Computed values

1. orthorhombic V2TaSn (space group Cmcm, #63), (001) in-plane biaxial strain of -0.75%: BEEF-vdW density of states within about 0.2 eV of the Fermi level 0.914 states/eV per atom, energy relative to the unstrained cell 1.905 meV/atom, mean in-plane stress, positive in tension -2.166 GPa
2. Ag2CuPbTe4 (space group I-42m): GGA-PBEsol bulk modulus 49 GPa
3. hexagonal CsBeAs (space group P63/mmc, #194): vdW-DF3-opt1 formation energy -0.42 eV per atom
4. orthorhombic BiMoN3 (space group Cmcm, #63): WC (remark: without LO-TO splitting) highest zone-center phonon frequency 867 cm⁻¹
5. BaAu2Ga2 (space group I4/mmm): r²SCAN lattice constant a 4.579 Å, lattice constant c 11.07 Å, density 9.599 g/cm³, mean distance to the nearest neighbour 2.815 Å
6. TaSnS2Se2 (space group P3m1): r²SCAN+D3(BJ) (remark: without LO-TO splitting) highest zone-center phonon frequency 363 cm⁻¹
7. W3VC4 (space group P-6m2): WC density of states within about 0.2 eV of the Fermi level 0.394 states/eV per atom
8. Mg3Zn3S2Se2Te2 (space group P1): rMS-RPBEl (remark: doubtful: it includes the strain energy of another functional's geometry) formation energy -0.83 eV per atom
9. monoclinic Na2TlInCl4 (space group P2/m, #10): r²SCAN calculated band gap 2.84 eV
10. LiNbO3-type magnesium titanate (space group R3c, #161), -1% uniaxial strain parallel to [0001]: r²SCAN (remark: without LO-TO splitting) highest zone-center phonon frequency 795 cm⁻¹ [expt.: unstrained MgTiO3 (R-3): highest zone-centre phonon 714 cm⁻¹ (powder, 293 K, Raman spectroscopy)]
11. cubic V6IrAl (space group Pm-3, #200): HSE bulk modulus 228 GPa
12. tetragonal In2SeBr4 (space group I4/mmm, #139): r²SCAN formation energy -0.56 eV per atom
13. tetragonal HfTiCu (space group I4mm, #107): HSE bulk modulus 123 GPa
14. orthorhombic B3Sb2P (space group Cmc21, #36): PET-OMat-S+D3(BJ) (machine-learned potential) volume 15.4 Å³ per atom
15. tetragonal AgAu5Cd2 (space group I4/mmm, #139): GGA-PBEsol density of states within about 0.2 eV of the Fermi level 0.297 states/eV per atom
16. triclinic SrAg2SiS3Se (space group P1, #1): GGA-PBEsol volume 21.9 Å³ per atom
17. tetragonal Mg2Y6GaSi3 (space group I4mm, #107): r²SCAN density of states within about 0.4 eV of the Fermi level 0.718 states/eV per atom, highest zone-centre vibration of the computed cell 244.1 cm⁻¹
18. tetragonal Mg4IrCu (space group I422, #97), at 2.5 gigapascals: vdW-DF-cx calculated band gap 0.00 eV
19. monoclinic Ca3PF3 (space group P21/m, #11): HSE (remark: doubtful) hole mass (harmonic mean over directions) 0.940 m_e
20. orthorhombic Cd2Mg2STe2Se (space group Amm2, #38): PET-OMat-S (machine-learned potential) formation energy -0.80 eV per atom
21. monoclinic Sc2InTe2S2 (space group C2/m, #12): PET-OMat-S (machine-learned potential) elastic Debye temperature 187.3 K
22. TaC2 (space group P6/mmm): r²SCAN density of states within about 0.2 eV of the Fermi level 0.430 states/eV per atom, mean Fermi velocity 7.970 10⁵ m/s
23. tetragonal KCdP (space group P4/nmm, #129): PBEsol+D3(BJ) formation energy -0.38 eV per atom
24. monoclinic BaPb2Br5Cl (space group Cm, #8): PBEsol+D3(BJ) (remark: doubtful: it includes the strain energy of another functional's geometry) formation energy -1.57 eV per atom